First-principles data

| Crystal | Space group | System | measured | Functional | Remark | Result |
|---|---|---|---|---|---|---|
| AlB2-type magnesium diboride | P6/mmm | -1.5% uniaxial strain along [11-20], other dimensions held | - | RPBE | - | DOS near EF (about ±0.2 eV) 0.234 states/eV per atom; avg. Fermi velocity vF 8.323 10⁵ m/s; energy difference ΔE with respect to the unstrained lattice 2.927 meV/atom; uniaxial stress σ (positive in tension) -6.603 GPa |
| L12 Ni3Ge | - | - | - | DFT-LDA | doubtful: the average over energy may be far from the value at the Fermi level itself, and can even change the other way | DOS near EF (about ±0.2 eV) 0.558 states/eV per atom |
| gray antimony (Sb) | - | -1% biaxial strain in the (0001) plane | - | r2SCAN meta-GGA | doubtful | DOS near EF (about ±0.2 eV) 0.101 states/eV per atom |
| CaF2-type cobalt disilicide | - | at 20 GPa | - | LDA (VWN) | - | DOS near EF (about ±0.2 eV) 0.307 states/eV per atom; avg. Fermi velocity vF 8.043 10⁵ m/s |
| Ta2Mo3 | R-3m | - | - | GGA-PBEsol | - | DOS near EF (about ±0.2 eV) 0.481 states/eV per atom; isotropic shear modulus μ (Hill approximation) 104.2 GPa; VRH-averaged elastic modulus E 274.9 GPa; C11 390.8 GPa; C12 177.0 GPa; C13 198.9 GPa |
| LiPdGa2 | Fm-3m | - | - | revTPSS | - | DOS near EF (about ±0.2 eV) 0.218 states/eV per atom; avg. Fermi velocity vF 10.85 10⁵ m/s |
| alpha-tin | Fd-3m | +4.5% biaxial strain in the (001) plane | - | r2SCAN meta-GGA | - | DOS near EF (about ±0.2 eV) 0.069 states/eV per atom; energy difference ΔE with respect to the unstrained lattice 27.39 meV/atom; average in-plane stress (tensile positive) 2.556 GPa |
| B2 AuZn | Pm-3m | - | - | revTPSS | - | DOS near EF (about ±0.2 eV) 0.231 states/eV per atom; avg. Fermi velocity vF 14.84 10⁵ m/s; intraband plasma frequency ωp (isotropic average) 9.497 eV; direction-averaged resistivity scaling figure of merit (ρ0λ) 8.188 10⁻¹⁶ Ω m² |
| hexagonal close-packed elemental silver | - | +3% uniaxial strain along [1-100] | unstrained Ag (Fm-3m): plasma energy 9 eV | GGA-PBEsol | - | DOS near EF (about ±0.2 eV) 0.287 states/eV per atom; avg. Fermi velocity vF 12.92 10⁵ m/s; intraband plasma frequency ωp (isotropic average) 8.986 eV; direction-averaged resistivity scaling figure of merit (ρ0λ) 8.376 10⁻¹⁶ Ω m²; uniaxial stress σ (positive in tension) 2.729 GPa |
| palladium | Fm-3m | -1% biaxial strain in the (001) plane | unstrained Pd (Fm-3m): plasma energy 6.5 eV (crystalline, Drude fit), plasma energy 5.5 eV, plasma energy 5.67 eV (from infrared Drude fit, optical) | GGA-PBEsol | - | DOS near EF (about ±0.2 eV) 2.101 states/eV per atom; avg. Fermi velocity vF 2.984 10⁵ m/s; intraband plasma frequency ωp (isotropic average) 7.538 eV; ωp (basal plane) 7.540 eV; Drude ħω_p (c-axis component) 7.534 eV; direction-averaged resistivity scaling figure of merit (ρ0λ) 3.982 10⁻¹⁶ Ω m² |
| A15 V3Ir | - | - | - | DFT-LDA | - | DOS near EF (about ±0.2 eV) 0.724 states/eV per atom |
| rocksalt zirconium mononitride | - | +1.5% shear strain between [110] and [001] | ZrN (Fm-3m): plasma energy 8.08 eV (film, Drude-Lorentz fit to a published dielectric function) | GGA-PBEsol | - | DOS near EF (about ±0.2 eV) 0.327 states/eV per atom; avg. Fermi velocity vF 10.23 10⁵ m/s; intraband plasma frequency ωp (isotropic average) 8.876 eV; direction-averaged resistivity scaling figure of merit (ρ0λ) 6.588 10⁻¹⁶ Ω m²; energy difference ΔE with respect to the unstrained lattice 1.086 meV/atom; shearing stress 1.905 GPa |